c-boron nitride | AM05 | atomic volume: 6 Å³/atom [measured: volume = 5.91 Å³/atom (diffraction)]
Gd1 O3 Y1 (P3m1), +1% uniaxial strain along [1-100] | DFT (PBEsol) | atomic volume: 14 Å³/atom
Ag1 K2 Nb1 S4 (Fddd) | revPBE | atomic volume: 31 Å³/atom [measured: volume = 27.62 Å³/atom (diffraction)]
I3 In1 Tl2 (Cmmm), at 1.5 GPa | DFT-LDA | atomic volume: 32 Å³/atom